Simulation summary

formula & space group & system & theory & remark & result & experiment \\
\hline
orthorhombic K$_{4}$Zn$_{2}$PbSn & Amm2, orthorhombic & - & DFT-r2SCAN & - & formation enthalpy -0.24 eV atom⁻¹ & - \\
cubic CsLiSeO$_{4}$ & F$\bar{4}$3m, cubic & neutral Li monovacancy, supercell size: 56 atoms, reference: pure elements & r2SCAN+rVV10 & - & ΔE$_{f}$ 5.77 eV & - \\
hexagonal MoTe$_{2}$ & P$\bar{6}$m2, hexagonal & two-dimensional (2D) nanosheet, 3-layer & DFT-HSE06 & - & computed electronic band gap 1.38 eV & MoTe2 (P63/mmc): optical gap = 1.19 eV (film, 1 layer, 2 K, photoluminescence) \\
tetragonal YBiO$_{2}$I$_{2}$ & P4mm, tetragonal & two-dimensional (2D) nanosheet, 2-layer & HSE06+D3 & - & computed electronic band gap 2.31 eV & - \\
monoclinic BaAl$_{2}$O$_{4}$ & P2$_{1}$/m, monoclinic & - & HSE06+BSE & - & reflectance R at λ = 589 nm 10.26 %; real refractive index (589 nm) 1.942 & BaAl2O4 (P63): refractive index = 1.683 (at 589 nm) \\
trigonal Rb$_{2}$KTa$_{2}$NbO$_{9}$ & P3m1, trigonal & - & DFT-HSE06 & - & electron effective mass 0.68 m_0 & - \\
rhombohedral Sn$_{2}$Te$_{3}$ & R$\bar{3}$m, rhombohedral & two-dimensional (2D) nanosheet, 3-layer & rVV10 & - & workfunction 5.10 eV & - \\
Ti2RhC & R-3m & - & DFT-r2SCAN & - & volume 12.7 Å3/atom & - \\
rutile MoO2 & P42/mnm & (101) surface, 7.8 Å film & DFT-PBEsol & doubtful & surface energy 0.71 J m-2 & - \\
tetragonal ordered Ge$_{0.375}$Si$_{0.625}$ & P$\bar{4}$m2, tetragonal & Si-site Sn (next to 2 Ge and 2 Si), on 1 of 20 sublattice sites & PET-OMat-S (machine-learned potential) & - & ΔE$_{sub}$ 0.43 eV & - \\
MoWCo3Pt4 & Cm & - & PET-OMat-S (machine-learned potential) & - & polycrystalline transverse sound velocity 2.561 km/s; Debye temperature from elastic constants 353.9 K & - \\
trigonal InAl$_{2}$NAs$_{2}$ & P3m1, trigonal & - & DFT-PBEsol & - & bulk modulus B 82 GPa & - \\